Compound & Symmetry & Case & experimental value & Theory & Result \\
\hline
CuAu-type NiPt & - & - & Ni0.5Pt0.5 (alloy, Fm-3m): ordered moment = 0.28 μB (for Ni, magnetic diffuse neutron scattering) & PBEsol & density of states N(E) averaged over approximately E$_F$ ± 0.4 eV 1.454 states/eV per atom; electron spin polarization in an energy window around E$_F$ -35.41 %; maximum atom-resolved spin moment 0.674 μ_B \\
orthorhombic hafnium titanate & Pmc2$_1$, no. 26 & indium-on-titanium substitution (InTi), 1 in 4 & - & PBEsol & a 3.911 angstrom; b-axis lattice constant 9.324 angstrom; c-axis lattice parameter 6.316 angstrom; avg. dopant–NN distance (5 neighbors) 2.095 angstrom; relative change in volume per atom 4.962 % \\